Formula; Space group; Case; Functional; Remark; Result; lab value
R-phase NiTi; P-3; uniaxial strain ∥ [0001]: +0.5%; hybrid DFT (HSE06); doubtful: the cell may not be fully relaxed; volume 13.4 Å³ per atom; unstrained NiTi (P-3): volume 13.66 Å³/atom (diffraction)
LiHfRh4Zn2; P4/mmm; -; PET-MAD-S 1.6 (machine-learned potential); without LO-TO splitting; highest zone-center phonon frequency 438 cm⁻¹; -